formula	space group	system	measured	method	remark	calculated band gap [eV]
NaLi2BN2	I4/mmm, #139	-	-	HSE06	-	3.45
Ga2B4As3Bi3	P3m1, #156	-	-	WC	-	0.00
AgPN2	I-42d, #122	at 8 GPa	-	MS0	-	2.31
Cu2Sb-type MnAlGe	P4/nmm	at 20 GPa	MnAlGe (P4/nmm) at ambient pressure: band gap 0 eV (metallic, no gap)	r2SCAN	-	0.00
InGaTeS5	P1	-	-	r2SCAN0	-	3.71
Cd5Se3Te2	R3m, #160	-	CdSe0.6Te0.4 (hexagonal, P63mc): band gap 1.55 eV (film, optical absorption)	HSE06	-	0.99
Mg2Zn3Se2Te3	R3m	-	-	LDA	-	0.82
MgCdZnSe3	P3m1	-	-	r2SCANh	-	2.17
SiH3I	Pmn21, #31	-	-	HSE06+D3	-	4.81
InGaAsP	P-4m2, #115	-1.5% uniaxial strain along [001]	-	r2SCAN+D3(BJ)-ATM	-	0.95
Ca2AuSb	P4/mmm	-	-	HSE06	-	0.00
TiPtS3Te	P3m1, #156	-	-	r2SCAN+rVV10	-	0.00
CuPt-ordered GaAlAs2	R3m, #160	+1.5% biaxial strain in the (0001) plane, other dimensions held	-	GW (G₀W₀@HSE06)	-	1.78
ScLa2	C2/c	-	-	HISS+SOC	-	0.00
Ba4O3	P-43m, #215	+1.2% biaxial strain in the (111) plane	-	HSE06	-	0.43
tetragonal barium peroxide	I4/mmm, #139	-	-	AM05	-	2.07
LaPdSb	F-43m, #216	on the lattice of ErPdSb	-	r2SCAN+SOC	-	0.41
Ti2VWN2	P4mm	on the lattice of Ti2TaWN2	-	HSE06	-	0.00
InGaAl2P2Sb2	P2, #3	+2.4% biaxial strain in the (001) plane	-	LDA	doubtful: the gap is so narrow that the bands may be crossed or inverted	0.09
SnGe7Si4	P3m1, #156	-	-	PBEsol	-	0.00
MgTiCuZn	F-43m, #216	at 5 GPa	-	r2SCAN	-	0.00
Mn2Fe2Ni	I4mm, #107	+1% uniaxial strain along [001], other dimensions held	-	r2SCAN	-	0.00
ScAlN2	P3m1, #156	+1% biaxial strain in the (11-20) plane	-	OFR2	-	3.20
BaCaIn2Al2Te8	P422, #89	-3% biaxial strain in the (001) plane	-	OFR2	-	0.64
Rh4AgLi	Pmmm, #47	-	-	PBEsol	-	0.00
SnFBr	C2/m, #12	at 2 GPa	-	DD-PBE0	-	3.02
ZrSe3	P21/m	+3% biaxial strain in the (001) plane	unstrained ZrSe3 (ZrSe3 type, P21/m): optical gap 1.25 eV	HSE03+SOC	-	1.10
Mg4ZnS3Se2	R3m, #160	-	-	HSEsol	-	3.20
Li3Pb	Fm-3m, #225	at 3 GPa	-	HSEsol	-	0.00
Cd3HgS2Se2	P3m1, #156	-	-	DD-RSH-CAM	-	1.32
MgCdGe2As4	I-4	+2% uniaxial strain along [100]	-	r2SCAN	-	0.66
zinc metastannate	R3c, #161	on the lattice of CdSnO3	unstrained ZnSnO3 (R3c): band gap 3.4 eV	HSE06	-	2.30